1. Mg3VSe4 (Pm-3m): r²SCAN+rVV10 density 4.58 g/cm³, energy above competing phases 34 meV/atom, cohesive energy 3.99 eV/atom
2. HgPbSb (P-6m2): r²SCAN+rVV10 net moment 0.00 μB per atom
3. Ac3Os (Fddd): DFT-r2SCAN energy of formation -0.10 eV per atom
4. ScMgB4 (Immm): DFT-r2SCAN energy of formation -0.54 eV per atom
5. Sc2O3 (C2/m), no spin: DFT-r2SCAN density 3.81 g/cm³, cohesive energy 7.09 eV/atom [observed: Sc2O3 (Ia-3): cohesive energy 7.07 eV per atom (heats of formation); Sc2O3 (cubic, Ia-3): density 3.86 g/cm³ (293 K)]
6. chalcopyrite AgGaTe2: an independent-particle absorption spectrum (r²SCAN+rVV10, shifted to HSE06's gap) calculated height of the onset of absorption above the band gap 0.17 eV, birefringence at 589 nm 0.008, refractive index at 589 nm 3.71 [observed: size of the birefringence 0.017 (at 15000 nm), refractive index 3.3 (chalcopyrite)]
7. GeSe2 (P42/nmc): DFT-HSE06 calculated band gap 1.07 eV [observed: GeSe2 (amorphous): optical gap 2.2 eV (optical absorption)]
8. Ag2CdSiTe4 (I-42m), temperature: 300, bands: hse06, carriers: holes, doping: 19: phonons at Γ and the response to a field (r²SCAN+rVV10) static permittivity, as AMSET was given it 11.7, polar phonon's effective energy 18 meV